## MoPt3Al2 (#123)
LDA (VWN) results
near-Fermi-level density of states (DOS, window half-width ≈ 0.2 eV): 0.494 states/eV per atom

## Ag2CuAsS4 (I-4)
MACE-MPA-0 (machine-learned potential) results
atomic volume: 22 Å³/atom

## HfHgSe2 (#156), same cell size and shape as HfHgS2
rSCAN results
calculated energy gap: 0.2 eV

## TiPO4 (#63)
SOGGA11 results
atomic volume: 11 Å³/atom
lab value: volume 11.09 Å³/atom (diffraction)